Formula	Method	Remark	Highest optical phonon frequency at Γ [cm⁻¹]	measured
B3 beryllium telluride	DFT (PBEsol)	without LO-TO splitting	472	BeTe (F-43m): highest zone-centre phonon 461 cm⁻¹ (film, Raman scattering)